Calculated properties

PBE0 run on wurtzite SiGe (space group P63mc), +1.2% uniaxial strain along [11-20] (remark: doubtful: the step to a band edge, which was taken from another method's bands, may not hold here) finished: calculated VBM–CBM gap = 1.47 eV [observed: Si0.5Ge0.5 (alloy, amorphous): optical gap = 1.43 eV (film, hydrogenated a-Si,Ge:H, about 50 at.% Ge, magnetron sputtered, Tauc plot)]
rev-vdW-DF2 run on CoNiGeSi (space group Pmm2) (remark: doubtful: it relaxed to a cell whose proportions differ from the given one's by over 8%) finished: calculated VBM–CBM gap = 0.00 eV
HSE06@PBE run on tetragonal BaSrHf₂O₆ (space group P4/mmm), +2% strain along the [110] axis, no transverse cell relaxation (remark: doubtful: the cells may differ in a second way, such as a distortion that only some of them made, so their differences needn't come from the stated change) finished: calculated VBM–CBM gap = 5.32 eV
GW (G₀W₀@PBE) run on trigonal Ga₄SeS₃ (space group P3m1) finished: calculated VBM–CBM gap = 2.22 eV
rVV10 run on Ti3ReS7Te (space group P3m1) finished: calculated VBM–CBM gap = 0.00 eV
PBE0@PBE run on tetragonal Ga₂AlPAs₂ (space group I4̄m2) finished: calculated VBM–CBM gap = 2.71 eV
HSEsol run on trigonal InGaSe₂ (space group P3̄m1), (0001) biaxial strain, ε = -2.4% finished: calculated VBM–CBM gap = 1.65 eV
PBE run on orthorhombic Cs₂SnBr₃I₃ (space group Fmm2), (001) biaxial strain, ε = +2.25% finished: calculated VBM–CBM gap = 0.59 eV [observed: unstrained Cs2SnBr3I3 (cubic, Fm-3m): band gap = 1.43 eV]
GLLB-SC run on BeZn3Te4 (space group Cc) finished: calculated VBM–CBM gap = 2.47 eV
r2SCAN+D3(BJ) run on cubic AuAgGa₂ (space group Fm3̄m) finished: calculated VBM–CBM gap = 0.00 eV
r2SCANh run on cubic Ga₄SbAs₃ (space group P4̄3m), constrained to the In₄SbAs₃ lattice (remark: doubtful: the run may have ended in a false, metastable or unconverged electronic or spin state) finished: calculated VBM–CBM gap = 0.21 eV [observed: GaAs0.75Sb0.25 (alloy, F-43m): band gap = 1.08 eV (film, 300 K, photoemission)]
r²SCAN run on Y2OTe2 (space group P-6m2), +2% uniaxial strain along [0001] finished: calculated VBM–CBM gap = 0.77 eV
PBEsol run on monoclinic SnSiO₄ (space group P2₁), -0.75% uniaxial strain parallel to [001] finished: calculated VBM–CBM gap = 3.10 eV
PW91 run on Ag2CuSn (space group Pmn21), at 10 GPa finished: calculated VBM–CBM gap = 0.00 eV
GW (G₀W₀@PBE) run on Mg4SiGe (space group R-3m), +1.6% biaxial strain in the (0001) plane finished: calculated VBM–CBM gap = 0.45 eV
HSE06@PBE run on LiSrGaP2 (space group I-4m2), +2% uniaxial strain along [110], other dimensions held finished: calculated VBM–CBM gap = 1.26 eV
rev-vdW-DF2 run on orthorhombic Al₃B₅N₈ (space group Pmm2), P = 3 GPa finished: calculated VBM–CBM gap = 3.50 eV
HSE06@PBE run on trigonal Al₂PAs (space group P3m1) finished: calculated VBM–CBM gap = 2.39 eV
PW91 run on monoclinic Hf₂WTiO₈ (space group Pm), (001) biaxial strain, ε = -0.8% finished: calculated VBM–CBM gap = 0.00 eV
PBE run on orthorhombic BaCaAsI (space group Pmm2), constrained to the BaCaPI lattice finished: calculated VBM–CBM gap = 0.65 eV
WC run on w-boron nitride finished: calculated VBM–CBM gap = 5.08 eV [observed: BN (hexagonal, P63/mmc): band gap = 5.9 eV (direct)]
PBE+D3(BJ) run on alpha-platinum dioxide (space group P3̄m1), +3.6% equibiaxial strain in (0001), other strain components zero finished: calculated VBM–CBM gap = 1.04 eV [observed: PtO2 (P-3m1): band gap = 1.3 eV (film, optical)]
HSE06@PBE run on orthorhombic GeS (space group Pnma), +2.4% biaxial strain in the (100) plane, other dimensions held finished: calculated VBM–CBM gap = 1.99 eV [observed: unstrained GeS (Pnma): band gap = 1.65 eV]
PBEsol run on B2 LiHg, +0.75% uniaxial strain parallel to [110] finished: calculated VBM–CBM gap = 0.00 eV
LDA run on trigonal Cd₂BiBr (space group P3m1) finished: calculated VBM–CBM gap = 0.00 eV
GW (G₀W₀@PBE) run on SiSn (space group F-43m), -1% uniaxial strain along [111] finished: calculated VBM–CBM gap = 0.69 eV
LDA run on rutile (titanium dioxide) finished: calculated VBM–CBM gap = 1.78 eV [observed: band gap = 3.1 eV (rutile)]
PBE run on trigonal tin carbide (space group P3m1) finished: calculated VBM–CBM gap = 0.69 eV
HSE06@PBE run on tetragonal SnMgO₂ (space group P4mm) finished: calculated VBM–CBM gap = 2.43 eV
PBE run on rutile molybdenum dioxide, +3.6% strain along the [001] axis, no transverse cell relaxation finished: calculated VBM–CBM gap = 0.00 eV
PBE0 run on rhombohedral nickel orthotellurate (space group R3) finished: calculated VBM–CBM gap = 3.14 eV [observed: band gap = 2.6 eV (single crystal, optical transmittance)]
PBE+U run on cubic Mg₄TiSnO₈ (space group F4̄3m), constrained to the Mg₄SnSiO₈ lattice finished: calculated VBM–CBM gap = 3.34 eV